Computed values

According to DFT (r2SCAN), the (11-1) surface of Ti7SnO16 [P1] has a γ_surf of 1.11 J m⁻².

Experimentally, AgGaO2 (Pna21) has a volume of 13.59 Å³/atom (293 K, diffraction). According to DFT (r2SCAN), β-AgGaO₂ has a mean atomic volume of 13.7 Å³/atom.